- YFe$_{3}$ [R$\bar{3}$m, no. 166]: r2SCAN theoretical VBM–CBM gap 0.00 eV
- Rb$_{2}$CoPdCl$_{6}$ [P$\bar{3}$m1, no. 164]: r2SCAN+U+rVV10 ΔE$_{f}$ -1.45 eV/atom
- NaPbFe$_{2}$O$_{6}$ [P1, no. 1]: r2SCAN theoretical density 6.26 g/cm³, decomposition energy ΔE$_{d}$ (compound minus competing phases) 70 meV/atom, E$_{coh}$ per atom 4.41 eV/atom
- zirconium orthogermanate (ZrGeO$_{4}$) [I4$_{1}$/amd, no. 141]: PBE cell volume per atom 12.1 Å3/atom; vs experiment: ZrGeO4 (I41/a): volume = 10.41 Å³/atom (diffraction)
- LaTa$_{3}$O$_{9}$ [P$\bar{3}$m1, no. 164]: r2SCAN cell volume per atom 14.1 Å3/atom; vs experiment: LaTa3O9 (Pnma): volume = 12.11 Å³/atom (diffraction)
- fluorite calcium difluoride: r2SCAN+rVV10 theoretical density 3.26 g/cm³, E$_{coh}$ per atom 5.62 eV/atom; vs experiment: density = 3.2 g/cm³ (fluorite, colorless), cohesive energy = 370 kcal/mol (total bonding energy per mole of formula units)
- Fe$_{7}$ZnC [I$\bar{4}$m2, no. 119], transition: Curie: PBE force theorem θ$_{CW}$ (magnetic force theorem) 1526 K, width of the magnon spectrum from force-theorem calculations 642 meV, spin-wave stiffness D from the magnetic force theorem 369 meV Å²
- HgPtSe$_{3}$ [R$\bar{3}$, no. 148]: GLLB-SC theoretical GLLB-SC direct–fundamental gap difference 0.25 eV